PBEsol+D3(BJ) gives cubic Cu<sub>3</sub>N a theoretical smallest valence-to-conduction band gap at the same k-point of 0.584 eV. Measurements on Cu3N (Pm-3m) find a smallest direct gap of 1.77 eV (direct Tauc gap, N-rich film sputtered in N2+Ar at 3.5 Pa, surface oxidised, transmission).
r2SCAN meta-GGA predicts that D019 MoRh3 (P63/mmc) (remark: without LO-TO splitting) has a maximum zone-center phonon frequency (no LO-TO splitting) of 239 cm⁻¹.
HSEsol predicts that BaAlIn3 (I4mm) has a theoretical band gap of 0.00 eV.
AM05 predicts that Zr<sub>2</sub>NbAuN (P4/mmm) has an atomic volume of 16.4 A^3/atom.
PET-OMat-S (machine-learned potential) gives Ca<sub>8</sub>ZnAg<sub>3</sub> (P422) (remark: doubtful: the cell and its end members may not have kept one structure) a formation energy referenced to the I4/mcm phases of Ca<sub>2</sub>Ag and Ca<sub>2</sub>Zn of 2.992 meV per atom.
HSE06 hybrid DFT predicts that kesterite BeCu<sub>2</sub>SnS<sub>4</sub> has an atomic volume of 18.6 A^3/atom.
LDA (VWN) gives PdAu<sub>4</sub>In (P-1) an average DOS within approximately ±0.4 eV of the Fermi level of 0.335 states/eV per atom.
HSEsol gives Ag<sub>2</sub>PdS<sub>2</sub> (Cmc2<sub>1</sub>) a theoretical band gap of 1.02 eV.
r2SCAN meta-GGA gives BaZn<sub>2</sub>Sn<sub>3</sub> (P6/mmm) an atomic volume of 26.7 A^3/atom.
HSE06 hybrid DFT gives B<sub>2</sub>CTe (I-42d) (under 5 GPa pressure) a theoretical smallest valence-to-conduction band gap at the same k-point of 0.957 eV.
r2SCAN meta-GGA predicts that Ag<sub>2</sub>LiSb (P6<sub>3</sub>/mmc) has an atomic volume of 20.3 A^3/atom.
GGA-PBEsol gives Pd<sub>4</sub>S (P-42<sub>1</sub>c) (uniaxial [100] strain of +3.6%) an atomic volume of 14.6 A^3/atom.
HSE06 hybrid DFT predicts that Nb3Au2 (I4/mmm) (-1.5% uniaxial strain along [100]) has an average DOS within approximately ±0.2 eV of the Fermi level of 0.516 states/eV per atom, a strain energy per atom of 2.213 meV per atom and a σ (uniaxial, tension positive) of -2.588 GPa.
HSE03 predicts that Cu3Au3Ga2 (Fmmm) (remark: doubtful: it relaxed to a cell whose proportions differ from the given one's by over 8%) has an average DOS within approximately ±0.4 eV of the Fermi level of 0.244 states/eV per atom and a formation energy referenced to the Pm-3m phases of Cu<sub>3</sub>Ga and Au<sub>3</sub>Ga of -36.29 meV per atom.
r2SCAN meta-GGA predicts that GaAlNAs (Pmn2<sub>1</sub>) has a theoretical band gap of 0.00 eV.
GGA-PBEsol gives Ra<sub>2</sub>LaSbO<sub>6</sub> (R-3) (using the Ra<sub>2</sub>LaBiO<sub>6</sub> cell parameters) (remark: without LO-TO splitting) a maximum zone-center phonon frequency (no LO-TO splitting) of 653 cm⁻¹.
PET-OMat-S (machine-learned potential) predicts that MgNiCuSn (F-43m) has a bulk modulus of 98 GPa.
WC gives ordered Mg<sub>0.8</sub>Zn<sub>0.2</sub>O (Immm) an E<sub>form</sub> of -2.61 eV/atom.
HSE06 hybrid DFT predicts that HfZrHgIn (I4/mmm) (under 15 GPa pressure) has a lowest ω<sub>opt</sub>(Γ) (< 0 if imaginary) of 93.96 cm⁻¹.
r2SCAN meta-GGA predicts that Sr<sub>4</sub>GeS<sub>5</sub> (I4) has an atomic volume of 26.6 A^3/atom.
r2SCAN meta-GGA predicts that In<sub>2</sub>GaBSb<sub>4</sub> (Pmm2) has a lattice parameter along the a axis of 4.290 Å, a lattice parameter b of 8.604 Å, a unit-cell edge length c of 6.255 Å, a D<sub>calc</sub> of 5.734 g/cc, a mean NN distance of 2.535 Å and an average Sb nearest-neighbor distance of 2.439 Å.
HSE06 hybrid DFT predicts that pyrite-type PtO<sub>2</sub> has a theoretical band gap of 1.34 eV. Experimentally, PtO2 (P-3m1) has a band gap of 1.8 eV (nanostructure, quoted from Jin et al.).
GGA-PBEsol gives TaTi<sub>2</sub>SiC<sub>4</sub> (P3m1) (uniaxial [0001] strain of -2.4%) (remark: without LO-TO splitting) a maximum zone-center phonon frequency (no LO-TO splitting) of 757 cm⁻¹.
GGA-PBEsol predicts that Mg<sub>4</sub>GeSe<sub>5</sub> (I4/m) has an atomic volume of 20.6 A^3/atom.
DFT-LDA predicts that Ti2CoSi (F-43m) has a magnetic moment of 0.69 μ_B/atom.
GGA-PBEsol gives Hf2FePd9 (P-3m1) (remark: not the ground state) a magnetic moment of 0.37 μ_B/atom.
DFT-LDA predicts that MgScAu<sub>2</sub> (P4/mmm) has an atomic volume of 17.6 A^3/atom.
GGA-PBEsol gives VGe2 (I4/mmm) an atomic volume of 14.3 A^3/atom.
PET-OMAD-S (machine-learned potential) predicts that CaCu4P2 (R-3m) (-0.5% biaxial strain in the (0001) plane) has a strain energy per atom of 0.579 meV per atom and an average in-plane stress (tensile positive) of -1.300 GPa.
MGGAC gives In<sub>2</sub>B<sub>5</sub>Sb<sub>7</sub> (R3m) a theoretical band gap of 0.00 eV.
HSE06 hybrid DFT predicts that CsInRuH<sub>6</sub> (P312) has a bulk modulus of 40 GPa.
HISS predicts that ScHfN<sub>2</sub> (P6<sub>3</sub>/mmc) has an atomic volume of 11.4 A^3/atom.